| Crystal | Space group | expt. | Method | E_form [eV/atom] |
|---|---|---|---|---|
| Cd2O7Pt2 | Fd-3m, No. 227 | - | r²SCAN | -0.86 |
| K2O6ReU | Fm-3m, No. 225 | - | r2SCAN+U | -2.54 |
| CrH4Na | P2_1, No. 4 | - | r²SCAN | -0.08 |
| tetragonal LaOF | P4/nmm | LaOF (R-3m): formation enthalpy = -1211 kJ/mol (powder, 298 K, oxide melt drop solution calorimetry) | r²SCAN | -4.07 |
| Ca3Cs2Ge8 | R-3, No. 148 | - | r²SCAN | -0.40 |
| F4Li2Mn3O2 | P-4m2, No. 115 | - | r2SCAN+U | -2.57 |
| PbLa2NiO6 | P21/c | - | r²SCAN | -2.41 |
| B6P2O11 | C2 | - | GGA-PBE | -2.11 |